DFT results

KBiHf2O6 (R3); HSE12s; V/N: 13.8 Å³ per atom
Nb8Au (I4/mmm), +2% biaxial strain in the (001) plane; DFT-r2SCAN; V/N: 18.3 Å³ per atom
Ca3Ag2Al (P4/mmm); rMS-RPBEl; V/N: 26.6 Å³ per atom
B4 Mn1 (No. 71); DFT-PBEsol; V/N: 7.2 Å³ per atom; vs expt.: B4 Mn1 (C2/m): volume = 7.33 Å³/atom (diffraction)
ZrNiZnSi2 (I-4m2); SevenNet-0 (machine-learned potential); V/N: 14.7 Å³ per atom
Be1 Cu1 Ga1 S3 (No. 9); DFT-r2SCAN; V/N: 17.1 Å³ per atom
Pt1 Ru1 W2 (No. 123); r2SCAN-L; V/N: 15.2 Å³ per atom
Pb2 S4 Se3 Zn5 (No. 160); DFT-HSE06; V/N: 24.8 Å³ per atom
Mg5Ir6Al (Immm); DFT-HSE06; V/N: 14.4 Å³ per atom
In3 S2 Te2 (No. 12); DFT-r2SCAN; V/N: 26.8 Å³ per atom
Al1 Au6 Pd1 (No. 123); EAM (force field); V/N: 16.7 Å³ per atom
Fe4 Re1 V1 (No. 216); DFT-PBEsol; V/N: 11.3 Å³ per atom